A 2D sheet of 3R-MoTe2 (2-layer-thick film) was studied in rev-vdW-DF2 (remark: doubtful), where its ionization potential equals 5.0 eV. Experimentally, MoTe2 (P63/mmc) has an ionisation energy of 4.9 eV ((0001) face, photoemission).
The (10-10) facet of PtNiTe2 (space group P-3m1) (3.6 Å thick) was studied in DFT (PBE), where its mean distance to the nearest neighbour equals 2.672 Å, its distance between the film's outermost nuclei equals 2.044 Å and its shortest distance between two atoms equals 2.659 Å.
A 2D sheet of Sn4SeS7 (space group P3m1) (2-layer-thick film) was studied in optB86b-vdW, where its computed smallest direct gap equals 1.300 eV.
Within DFT (PBEsol), a Zr atom occupying a Hf lattice site in hexagonal Laves phase HfAl2 (1 out of 12) is found to have a density of states within about 0.4 eV of the Fermi level of 0.356 states/eV per atom.
Within DFT-LDA, BaS2 (space group C2/c) is found to have a lattice constant a of 8.983 Å, a lattice constant b of 4.637 Å, a lattice constant c of 8.899 Å, a density of 4.085 g/cm³, a mean distance to the nearest neighbour of 2.434 Å and a mean distance from S to its nearest neighbour of 2.114 Å. When BaS2 (C2/c) is measured, a = 9.299, b = 4.736, c = 8.993 Å (diffraction, on the paper's own axes) and the density is 3.84 g/cm³ (YbS2 type, single crystal, X-ray density, X-ray diffraction).
The (11-20) facet of GaAlAs2 (space group P3m1) (8.1 Å thick) was studied in DFT (PBE), where its computed band gap equals 1.6 eV.
Within r2SCAN+SOC, Sn substituting for Mo in VMoN2 (space group P-6m2) (1 in 8) (remark: doubtful: the average over energy may be far from the value at the Fermi level itself, and can even change the other way) is found to have a density of states within about 0.4 eV of the Fermi level of 0.477 states/eV per atom.
Within DFT (PBEsol), Sr2NbPbO6 (space group P4/mmm) is found to have a density of states within about 0.4 eV of the Fermi level of 0.099 states/eV per atom.